Simulation summary

| crystal | symmetry | system | method | remark | result | lab value |
|---|---|---|---|---|---|---|
| monoclinic MnMg₂Se₃ | Cm | - | DD-r²SCANH | not the ground state | calculated largest energy gap near the Fermi level 3.407 eV; calculated HOMO-LUMO energy gap ΔE_HL 3.407 eV; largest local magnetic moment (spin contribution) 4.520 μB | - |
| tetragonal CuFr₅O₂Po | P4/mmm | chlorine substitutional on polonium (Cl_Po), sublattice concentration 1/4 | r2SCAN | doubtful: the moment doesn't fit the electron count, so bands are partly filled on this k-mesh | calculated largest energy gap near the Fermi level 0.226 eV; calculated HOMO-LUMO energy gap ΔE_HL 0.000 eV | - |
| tetragonal AgCs₅Br₄ | I4/mmm | - | HSE06 | - | calculated largest energy gap near the Fermi level 2.018 eV; calculated HOMO-LUMO energy gap ΔE_HL 2.018 eV | - |
| hexagonal Ga₃P₂As | P6₃mc | neutral vacant phosphorus site (Va_P) (site 1 of 2), calculated in a cell of 36 atoms | HSE06 | doubtful | calculated largest energy gap near the Fermi level 0.413 eV; net magnetic moment of the simulation cell (spin only) 1 μB | - |
| ScSeCl | - | neutral vacant scandium site (Va_Sc) in a sheet, calculated in a cell of 36 atoms | r²SCAN+D3(BJ)-ATM | - | calculated largest energy gap near the Fermi level 1.127 eV; calculated HOMO-LUMO energy gap ΔE_HL 0.437 eV | - |
| CsYIn2Br6 | R3 | Cl substituting for Br (site 1 of 2), 1 in 18 | LDA | - | calculated largest energy gap near the Fermi level 2.708 eV; calculated HOMO-LUMO energy gap ΔE_HL 2.708 eV | - |
| AgBiSF2 | Cmcm | Te substituting for S, 1 in 6 | B1WC | - | calculated largest energy gap near the Fermi level 3.018 eV; calculated HOMO-LUMO energy gap ΔE_HL 3.018 eV | - |
| BaS2 | C2/c | Te substituting for S, 1 in 16 | GLLB-SC | - | calculated largest energy gap near the Fermi level 2.640 eV; calculated HOMO-LUMO energy gap ΔE_HL 2.640 eV | BaS2 (C2/c): band gap 2.72 eV (nanostructure, diffuse reflectance) |
| trigonal ZnCd₂SSe₂ | P3m1 | neutral vacant sulfur site (Va_S) (next to 1 Cd and 3 Zn), calculated in a cell of 36 atoms | DD-PBE0 | - | calculated largest energy gap near the Fermi level 1.873 eV; calculated HOMO-LUMO energy gap ΔE_HL 1.873 eV | - |
| ScInAl6N8 | C2/m | neutral N interstitial, 32-atom cell | HSE06 | - | calculated largest energy gap near the Fermi level 1.002 eV; calculated HOMO-LUMO energy gap ΔE_HL 0.000 eV | - |
| tetragonal ordered In₀.₇₅Ga₀.₂₅P₀.₅As₀.₅ | P4̄m2 | lead substitutional on indium (Pb_In) (site 3 of 3), sublattice concentration 1/12 | r²SCAN+rVV10 | - | calculated largest energy gap near the Fermi level 0.225 eV; calculated HOMO-LUMO energy gap ΔE_HL 0.000 eV | - |
| tetragonal ordered Mg₀.₃₇₅Cd₀.₃₇₅Zn₀.₂₅S | P4̄ | neutral vacant zinc site (Va_Zn) (site 1 of 2), calculated in a cell of 32 atoms | HSE06 | doubtful: the cell, or its vacuum, may be too small for this result | calculated largest energy gap near the Fermi level 2.143 eV; calculated HOMO-LUMO energy gap ΔE_HL 0.373 eV | - |
| rhombohedral ordered Mg₀.₃₇₅Zn₀.₆₂₅O | R3m | neutral vacant zinc site (Va_Zn) (site 2 of 5), calculated in a cell of 48 atoms | r²SCAN0 | - | calculated largest energy gap near the Fermi level 1.699 eV; calculated HOMO-LUMO energy gap ΔE_HL 1.054 eV; net magnetic moment of the simulation cell (spin only) 2 μB; largest local magnetic moment (spin contribution) 0.670 μB | - |
| hexagonal silver carbonate (Ag₂CO₃) | P6̄ | germanium substitutional on carbon (Ge_C) (site 3 of 3), sublattice concentration 1/6 | HSE06 | doubtful: it relaxed to a cell whose proportions differ from the given one's by over 8% | calculated largest energy gap near the Fermi level 1.799 eV; calculated HOMO-LUMO energy gap ΔE_HL 1.799 eV | undoped Ag2CO3 (monoclinic, P21/m): band gap 2.5 eV |
| karrooite (MgTi2O5) | Cmcm | Si substituting for O (next to 2 Mg and 2 Ti), 1 in 30 | HISS | - | calculated largest energy gap near the Fermi level 2.631 eV; calculated HOMO-LUMO energy gap ΔE_HL 1.891 eV; net magnetic moment of the simulation cell (spin only) 2 μB; largest local magnetic moment (spin contribution) 0.760 μB | undoped MgTi2O5 (Cmcm): band gap 3.6 eV (298 K) |
| Zn2SSe | Pmc21 | Al substituting for Zn (site 3 of 4), 1 in 16 | PBEsol | - | calculated largest energy gap near the Fermi level 1.453 eV; calculated HOMO-LUMO energy gap ΔE_HL 0.000 eV | - |